Simulation summary

crystal; space group; method; computed band gap E_g [eV]; measured
trigonal Sc2Rh3Zn; P-3m1, trigonal; r2SCAN meta-GGA; 0.00; -
tetragonal CsInH4; I4_1/amd, tetragonal; HSE06 hybrid DFT; 4.85; -
rhombohedral RbYS2; R-3m, rhombohedral; HSE06 hybrid DFT; 3.30; RbYS2 (R-3m): band gap 4.04 eV (doped, band edge in photoluminescence excitation)
orthorhombic RaSrHf2O6; Cmmm, orthorhombic; GW (G0W0@r2SCAN); 5.97; -
defect chalcopyrite CdAl2Se4; I-4, tetragonal; r2SCAN meta-GGA; 2.66; band gap 3.08 eV (13 K, optical energy gap)
rhombohedral Zn3AlPS3; R3m, rhombohedral; HSE06 hybrid DFT; 3.03; -
cubic Li6CaBr8; Fm-3m, cubic; HSE06 hybrid DFT; 5.99; -
KCu2AsS4; I-42m; HSE06 hybrid DFT; 1.80; -
orthorhombic ZrTiO4; Pnc2, orthorhombic; HSE06 hybrid DFT; 4.81; ZrTiO4 (alloy, Pbcn): band gap 3.65 eV (diffuse reflectance at room temperature)
trigonal BiSeBr; P3m1, trigonal; an optimally tuned hybrid with spin-orbit coupling; 1.08; BiSeBr (Pnma): optical gap 1.5 eV (light polarised E parallel to c)
tetragonal SrZnPH; P4/nmm, tetragonal; HSE06 hybrid DFT; 1.61; -
rhombohedral LiNO3; R-3c, rhombohedral; r2SCAN meta-GGA; 3.67; -
monoclinic ZnN2H4Te; P2_1, monoclinic; HSE06 hybrid DFT; 3.37; -
orthorhombic K2NiAs2; Cmcm, orthorhombic; HSE06 hybrid DFT; 1.41; -
CaZr(BO3)2; R-3; r2SCAN+rVV10; 5.06; -
tetragonal NaTlF4; I4_1/amd, tetragonal; an optimally tuned hybrid with spin-orbit coupling; 5.99; -